Simulation summary

With G0W0@HSE06, we obtain for In3GaP4 (P-43m) a minimum direct G0W0 band gap (HSE06 starting point) of 1.83 eV and a minimum direct gap minus fundamental gap (G0W0 on HSE06) of 0.00 eV. In the lab, In0.75Ga0.25P (P63mc) shows a band gap of 1.6 eV (nanostructure, 10 K, photoluminescence assigned to band-to-band emission).
Calculations on MgZn3Se4 (I-42m) with DFT (r2SCAN) yield a formation energy from the elements of -1.0 eV per atom.
Calculations on MnSc2O4 (111) (Fd-3m) with DFT (r2SCAN) yield a surface energy σ of 1.6 J/m².
Calculations on Sr2CaO3 (Fddd) with DFT (r2SCAN) yield a magnetic moment of 0.0 μB per atom.
Calculations on Mg3BiSb (P3m1) with DFT (r2SCAN) yield a volume per atom of 27 Å³ per atom.
With hybrid DFT (HSE06), we obtain for CuMg2InS4 (I-42m) a calculated minimum direct band gap of 2.41 eV.
Calculations on TaFeP (Pnma) with PBEsol+DMFT at 600 K with a fixed double counting, paramagnetic yield a paramagnetic DMFT band gap of 0.0 eV, a ratio of the DMFT effective mass to the band mass of 1.22, a DMFT Sommerfeld coefficient per mole of formula units of 2.1 mJ/(mol K²), a maximum DMFT instantaneous local moment √⟨m_z²⟩ of 1.66 μ_B and a maximum persistent local magnetic moment along one axis in the paramagnetic state (DMFT) of 0.09 μ_B.
With diffusion Monte Carlo on cohesion (with LDA's fixed nodes), we obtain for silicon phosphide (C2/m) an E_coh (DMC) of 4.17 eV per atom.
With DFT (r2SCAN), we obtain for UCu2P2 (P-3m1) a volume per atom of 17 Å³ per atom.
With r2SCAN+rVV10, we obtain for elpasolite Cs2LiYCl6 (Fm-3m) a volume per atom of 28 Å³ per atom. When it is measured, the volume is 28.82 Å³/atom (diffraction).
Calculations on strontium selenogallate (Cccm) with DFT (r2SCAN) yield a G-modulus of 21 GPa and an elastic modulus (E) of 51 GPa.
With hybrid DFT (HSE06), we obtain for LiFeGeO4 (R3) a calculated minimum direct band gap of 4.60 eV, a ρ_calc of 3.68 g/cm3 and an E_hull (compound itself excluded from the hull) of -9 meV per atom.